Calculated properties

## hexagonal MoP, +1.5% [0001]/[11-20] shear strain
GGA-PBEsol results
bulk resistivity at room temperature: 10.2 micro-ohm cm

## Y2CuNi (P4/mmm)
r²SCAN results
bulk resistivity at room temperature: 19.5 micro-ohm cm

## Sr2Ag3In (No. 8)
GGA-PBEsol results
bulk resistivity at room temperature: 35.7 micro-ohm cm

## Sc4TiN4 (No. 87)
r²SCAN results
bulk resistivity at room temperature: 31.1 micro-ohm cm

## ZrRuAg2 (P4/mmm)
GGA-PBEsol results
bulk resistivity at room temperature: 13.2 micro-ohm cm

## HfNbNi (Ima2), on the lattice of TaNbNi
r²SCAN results
bulk resistivity at room temperature: 50.4 micro-ohm cm

## Y4AgAl3 (No. 47)
r²SCAN results
bulk resistivity at room temperature: 56.9 micro-ohm cm

## AuCd5 (No. 189)
r²SCAN results
bulk resistivity at room temperature: 7.5 micro-ohm cm

## NbPt6Sn (No. 123)
GGA-PBEsol results
bulk resistivity at room temperature: 70.9 micro-ohm cm

## Sc2AuAl3 (R-3m)
r²SCAN results
bulk resistivity at room temperature: 19.1 micro-ohm cm

## TaSn (I4/mmm), on the lattice of VSn
GGA-PBEsol results
bulk resistivity at room temperature: 70.0 micro-ohm cm

## dhcp Au, P63/mmc before relaxation
GGA-PBEsol results
bulk resistivity at room temperature: 2.7 micro-ohm cm
experiment: Au (Fm-3m): resistivity 2.21 μΩ cm (at 293 K)

## TaNbVN3 (No. 143)
r²SCAN results
bulk resistivity at room temperature: 23.8 micro-ohm cm

## Ta2WMo3 (No. 123)
GGA-PBEsol results
bulk resistivity at room temperature: 4.3 micro-ohm cm

## AgAl (Pmma)
GGA-PBEsol results
bulk resistivity at room temperature: 8.8 micro-ohm cm

## TaPt2 (No. 63)
GGA-PBEsol results
bulk resistivity at room temperature: 22.5 micro-ohm cm

## Ba2AuSi (No. 160)
r²SCAN results
bulk resistivity at room temperature: 54.0 micro-ohm cm

## HfZrMoRh (No. 216)
GGA-PBEsol results
bulk resistivity at room temperature: 16.5 micro-ohm cm

## TaMoPtNi (Pmmm)
GGA-PBEsol results
bulk resistivity at room temperature: 13.6 micro-ohm cm

## VMoSi2 (No. 25)
GGA-PBEsol results
bulk resistivity at room temperature: 20.4 micro-ohm cm

## W3V (Cmcm), on the lattice of Nb3V
GGA-PBEsol results
bulk resistivity at room temperature: 6.5 micro-ohm cm

## HfNbCN (No. 109)
r²SCAN results
bulk resistivity at room temperature: 39.7 micro-ohm cm

## WNb2Al (No. 123)
GGA-PBEsol results
bulk resistivity at room temperature: 35.0 micro-ohm cm

## YCo2BGe (No. 107)
GGA-PBEsol results
bulk resistivity at room temperature: 14.2 micro-ohm cm